Computed values

Formula	Space group	System	Method	Remark	Result	experiment
Ba2PS6Sb	Fm-3m	-	PET-OMAD-S (machine-learned potential)	-	mean atomic volume 22.8 Å^3/atom	-
Ga2SSe	-	sheet	DFT (PBE)	without LO-TO splitting	highest Γ-point phonon frequency 334 1/cm	-
CuKS4Y2	Cmcm	-0.5% biaxial strain in the (001) plane	DFT (PBEsol)	-	directionally averaged hole effective mass (harmonic mean) 0.639 m_e; strain energy per atom 0.414 meV per atom; mean biaxial stress (tension positive) -0.608 GPa	-
rock-salt ZnO	Fm-3m	-	GW (G0W0 from PBE)	-	calculated band gap 1.97 eV	ZnO (phase not stated): band gap = 3.37 eV (bulk literature value)
AsClCu2	P-6m2	-	r2SCAN+D3(BJ)	-	calculated band gap 0.00 eV	-
Co4Nb2TaTi	Amm2	+0.8% uniaxial strain along [001]	DFT (PBEsol)	-	average DOS within approximately ±0.2 eV of the Fermi level 0.931 states/eV per atom; strain energy per atom 0.406 meV per atom; tension-positive uniaxial stress 1.274 GPa	-
Al2NbNi4Ti	P4/mmm	on the lattice of TiNbRu4Al2	DFT (PBE)	-	average DOS within approximately ±0.2 eV of the Fermi level 0.906 states/eV per atom	-
PbRuAs2	R3m	at 4 GPa	DFT (PBEsol)	-	lattice constant a 4.030 Å; unit-cell edge length c 20.13 Å; ρ 8.062 g/cm³; average nearest-neighbor distance ⟨dNN⟩ 2.425 Å; mean first-shell distance at the As site 2.332 Å	-
HfLi2PbSe4	Pmm2	-	WC	doubtful	average electron effective mass 0.42 m_e	-
Co3Fe	C2/m	-	EAM (force field)	-	compression modulus 164 GPa	-
BiS4SbSn	-	sheet	r2SCAN meta-GGA	doubtful	E_vac − E_VBM 6.00 eV	-
GeSn	P6_3mc	+2.4% uniaxial strain along [0001]	GFN1-xTB (tight binding)	-	strain energy per atom 4.646 meV per atom; tension-positive uniaxial stress 2.041 GPa	-
CdO2Sn	P4/nmm	at 6 GPa	SCAN	-	calculated band gap 0.00 eV	-
Mo2Se3Te	P3m1	-	DFT-LDA	-	average electron effective mass 0.51 m_e	-
Al3As2Sb	P3m1	-	PBEsol0	-	calculated lowest direct bandgap 1.893 eV	-
AlAs2GaIn2P2	Pm	-	DFT (PBE)	-	d_min(As–first shell) 2.480 Å; maximum first-shell bond length around arsenic 2.669 Å	-
Co6LiP4	P-6m2	+4.5% biaxial strain in the (10-10) plane	DFT (PBE)	-	mean atomic volume 11.9 Å^3/atom	-
CGaNbS	R3m	-	r2SCAN meta-GGA	-	ρ 6.214 g/cm³; average nearest-neighbor distance ⟨dNN⟩ 2.242 Å; lattice constant a 3.215 Å; unit-cell edge length c 18.52 Å; mean Ga-site bond distance (CN = 3) 2.083 Å	-
AsGa4P3	Amm2	-	DFT (PBE)	doubtful	mean electronic dielectric constant ε∞ 11.39; static refractive index n(0) averaged over directions 3.376	-
SSeZr	-	sheet, on the lattice of SnSSe	HSE06@PBE	doubtful	electron affinity (EA) 4.66 eV	-
Ba3O9Ti2Zr	Pmm2	-2.4% uniaxial strain along [010]	rigid-ion Morse (force field)	doubtful	strain energy per atom 5.708 meV per atom; tension-positive uniaxial stress -5.810 GPa	-
Cd2MnS4Zn	Cm	-	DFT (PBEsol)	-	mean atomic volume 22.5 Å^3/atom	-
C15 ZrZn2	Fd-3m	-	DFT (PBE)	-	mean atomic volume 16.9 Å^3/atom	volume = 16.86 Å³/atom (diffraction)
Cl6GeZn	-	sheet	PW91	-	calculated lowest direct bandgap 2.548 eV	-
CuPt-ordered AsIn2Sb	R3m	-	revTPSS	doubtful: it includes the strain energy of another functional's geometry	formation energy from the elements -0.06 eV per atom	-
N5Nb3Ti2	R-3m	-1% biaxial strain in the (11-20) plane	MACE-MPA-0 (machine-learned potential)	-	strain energy per atom 2.976 meV per atom; mean biaxial stress (tension positive) -4.665 GPa	-
Ba2Mn2OSb2	P6_3/mmc	-1% uniaxial strain along [0001]	DFT (PBE)	-	mean atomic volume 27.8 Å^3/atom	unstrained Ba2Mn2OSb2 (P63/mmc): volume = 27.50 Å³/atom (diffraction)
GdNiGa2	Cmmm	-	WC	-	net magnetization 1.78 μ_B/atom	-
HfSe8Zr3	P-4m2	-	r2SCAN meta-GGA	-	mean atomic volume 24.0 Å^3/atom	-
CaO6SnSrTi	I-4	-1.5% biaxial strain in the (100) plane	DFT (PBEsol)	-	calculated lowest direct bandgap 2.952 eV	-
GeSiSn2	C2/m	+3% biaxial strain in the (100) plane	DFT (PBE)	-	strain energy per atom 17.31 meV per atom; mean biaxial stress (tension positive) 3.058 GPa	-
CuCo2Ni	Pmm2	+2.25% shear strain between [100] and [001]	DFT (PBEsol)	-	net magnetization 1.00 μ_B/atom	-